Calculated properties

Crystal & Space group & System & Theory & Remark & Result & expt. \\
\hline
ordered Cd$_{0.5}$Zn$_{0.5}$Te & No. 156 & - & PET-OMat-S (machine-learned potential) & - & volume 32.9 Å³/atom & - \\
Mg$_{2}$PCl & No. 187 & - & DFT-PBEsol & - & volume 22.4 Å³/atom & - \\
Sr$_{3}$HfMn$_{2}$O$_{9}$ & No. 99 & - & DFT (LDA) & doubtful: it includes the strain energy of another functional's geometry & formation energy -3.08 eV/atom & - \\
PbZnTe$_{2}$ & No. 115 & - & PET-OMAD-S (machine-learned potential) & doubtful: the cell is unstable against strain in DFT & elastic constant C11 43.49 GPa; elastic constant C12 20.66 GPa; elastic constant C13 32.16 GPa; elastic constant C33 57.94 GPa; elastic constant C44 -25.88 GPa & - \\
TaSiCSn & No. 156 & - & rev-vdW-DF2 & - & density 8.388 g/cm³; mean distance to the nearest neighbour 2.214 Å; lattice constant a 3.167 Å; lattice constant c 15.49 Å; mean distance from the Ta site to its first shell of neighbours 2.949 Å & - \\
PbTi$_{2}$GeO$_{6}$ & No. 99 & - & rev-vdW-DF2 & - & calculated band gap 1.47 eV & - \\
wurtzite AlSb & - & - & vdW-DF-cx & - & volume 29.5 Å³/atom & AlSb (F-43m): volume = 28.86 Å³/atom (diffraction) \\
polarite (BiPd) & - & uniaxial strain ε = +0.5% along [100] & DFT-PBE & - & lattice constant a 8.968 Å; lattice constant b 7.304 Å; lattice constant c 10.75 Å; density 11.91 g/cm³; mean distance to the nearest neighbour 2.902 Å; shortest distance from Bi to its first shell of neighbours 2.887 Å & BiPd (Cmc21): a = 8.707, b = 7.203, c = 10.662 Å (diffraction, on the paper's own axes); unstrained BiPd (sobolevskite, P63/mmc): density = 11.88 g/cm³ (X-ray density) \\